CuAu-ordered GaAlAs2 (space group P-4m2) was studied in r2SCAN+rVV10, where its elongation of the equilibrium crystal habit equals 1, its Wulff shape flatness equals 1.01, its fraction of the Wulff shape covered by the predominant {hkl} family equals 62 %, its average surface energy of the equilibrium crystal shape equals 0.93 J/m^2, its ΔE<sub>f</sub> (5 nm particle) equals -0.348 eV/atom and its degree of sphericity of the equilibrium crystal habit equals 0.92.
Within HSEsol, Hg<sub>8</sub>Cd<sub>3</sub>OsTe<sub>8</sub>S<sub>4</sub> (space group #8) is found to have a ρ of 7.64 g/cc and a decomposition energy ΔE<sub>d</sub> (compound minus competing phases) of 190 meV per atom.
Within r²SCAN, a (10-10) slab of Ta<sub>8</sub>Ir intermetallic (space group #148) is found to have a specific surface energy of 2.66 J/m^2.
Within r2SCAN+rVV10, InGa<sub>2</sub>AlO<sub>6</sub> (indium gallium aluminum oxide) (space group #12) is found to have a formation energy from the elements of -2.35 eV/atom.
Within r²SCAN, a (001) slab of Ca<sub>7</sub>Ti<sub>8</sub>SnO<sub>24</sub> (calcium titanium tin oxide) (space group #119) is found to have a specific surface energy of 1.08 J/m^2.
A (201) slab of La<sub>3</sub>Si (lanthanum silicide) (space group #86) was studied in GGA-PBEsol, where its E<sub>vac</sub> − E<sub>F</sub> equals 2.79 eV.
Within r2SCAN+U, Cs<sub>3</sub>Cu<sub>4</sub>Mn(SO<sub>4</sub>)<sub>8</sub> (space group #1) is found to have a formation energy from the elements of -1.48 eV/atom.
K3BN2 (space group P21/c) was studied in r²SCAN, where its ρ equals 2.23 g/cc, its decomposition energy ΔE<sub>d</sub> (compound minus competing phases) equals -54 meV per atom and its cohesion energy equals 3.62 eV/atom.
Mg<sub>2</sub>Al<sub>2</sub>Te<sub>2</sub>S<sub>3</sub> (space group #164) was studied in r2SCAN+rVV10, where its magnetic moment equals 0.00 μB/atom.
Within r²SCAN, a (113) slab of WMoB (tungsten molybdenum boride) (space group #69) is found to have an E<sub>vac</sub> − E<sub>F</sub> of 4.74 eV.
Within r²SCAN, ordered In<sub>0.5</sub>Al<sub>0.5</sub>Te (space group #140) is found to have a magnetic moment of 0.00 μB/atom.
Within r²SCAN, Sr<sub>7</sub>Pa<sub>4</sub>HfF<sub>44</sub> (strontium protactinium hafnium fluoride) (space group #1) is found to have a V/N of 15.8 Å³/atom.
Within r²SCAN, delafossite LaCuO2 (space group R-3m) is found to have an energy of the self-trapped hole level above the valence band maximum of 1.03 eV and an E<sub>ST</sub>(h⁺) of 0.42 eV.
Within r2SCAN+rVV10, BaHCl3 (space group P21/m) is found to have a V/N of 27.2 Å³/atom.
A (311) slab of spinel CdCr<sub>2</sub>O<sub>4</sub> (space group #227) was studied in r²SCAN, where its ionisation energy equals 4.22 eV.
Within r²SCAN, FeCo<sub>5</sub> intermetallic (space group #189) is found to have a ρ of 8.93 g/cc, a decomposition energy ΔE<sub>d</sub> (compound minus competing phases) of 131 meV per atom, a cohesion energy of 4.66 eV/atom and a total DOS at the Fermi energy of 1.13 per eV per atom.
A (11-1) slab of Ir<sub>3</sub>Al<sub>5</sub> intermetallic (space group #15) was studied in r²SCAN, where its specific surface energy equals 1.85 J/m^2.
Fe<sub>2</sub>TiO<sub>5</sub> (iron titanium oxide) (space group #2) was studied in r²SCAN, where its formation energy from the elements equals -2.20 eV/atom. Experimentally, Fe2TiO5 (pseudobrookite, Cmcm) has a formation enthalpy of -1753.5 kJ/mol (298 K).
A (20-1) slab of Pb<sub>2</sub>Te<sub>3</sub> (lead telluride) (space group #15) was studied in r2SCAN+rVV10, where its specific surface energy equals 0.41 J/m^2.
RhGe<sub>63</sub> (rhodium germanide) (space group #215) was studied in r²SCAN, where its ρ equals 5.32 g/cc, its decomposition energy ΔE<sub>d</sub> (compound minus competing phases) equals 26 meV per atom, its cohesion energy equals 3.90 eV/atom and its total DOS at the Fermi energy equals 0.12 per eV per atom.
Within r2SCANh, Cu<sub>8</sub>In<sub>7</sub>RhSe<sub>8</sub>S<sub>8</sub> (space group #5) is found to have a magnetic moment of 0.03 μB/atom.
Within r²SCAN, Fe<sub>3</sub>Ni<sub>4</sub> intermetallic (space group #139) is found to have a ρ of 8.54 g/cc, a decomposition energy ΔE<sub>d</sub> (compound minus competing phases) of 83 meV per atom, a cohesion energy of 4.67 eV/atom and a total DOS at the Fermi energy of 0.76 per eV per atom.
Within r²SCAN, a (110) slab of CuAl<sub>8</sub> intermetallic (space group #139) is found to have an E<sub>vac</sub> − E<sub>F</sub> of 4.47 eV.
A (001) slab of HfAu intermetallic (space group #129) was studied in r²SCAN, where its E<sub>vac</sub> − E<sub>F</sub> equals 4.69 eV.
A He interstitial defect in Cu<sub>8</sub>Ge<sub>3</sub> (copper germanide) (space group #12) was studied in r²SCAN (remark: for that concentration alone, with the framework broken), where its He–host binding energy for a single guest atom equals -1.29 eV.
Ti3AlC4 (space group Pm-3m) was studied in r²SCAN, where its V/N equals 10.0 Å³/atom.
V<sub>3</sub>N<sub>2</sub> (vanadium nitride) (space group #167) was studied in r2SCAN+rVV10, where its magnetic moment equals 0.00 μB/atom.
Within DD-RSH-CAM, chalcopyrite AgGaTe<sub>2</sub> is found to have a theoretical band gap energy E<sub>g</sub> from DD-RSH-CAM of 1.52 eV. As measured, it has a band gap of 1.36 eV.
Within r²SCAN, a (10-11) slab of V<sub>4</sub>Al<sub>2</sub>CN (space group #164) is found to have a specific surface energy of 2.34 J/m^2.
Within r²SCAN, Na<sub>2</sub>Cu<sub>5</sub>Si<sub>4</sub>O<sub>14</sub> (space group #2) is found to have a highest magnetic moment on any atom of 0.68 μ_B, a net magnetization of 0.00 T and a magnetic energy difference ΔE = E<sub>other</sub> − E<sub>FM</sub> (lowest-energy other order) of -14 meV per magnetic atom.
Within r²SCAN, a (011) slab of ScCoAl intermetallic (space group #63) is found to have an E<sub>vac</sub> − E<sub>F</sub> of 3.35 eV.
Within HSE06 with spin-orbit coupling where it matters, at 300 K, Dy<sub>2</sub>Sn<sub>2</sub>O<sub>7</sub> (dysprosium tin oxide) (space group #227) (remark: without spin-orbit coupling) is found to have an n-type DOS effective mass m<sub>d</sub>* at the HSE06 level of 0.35 m₀.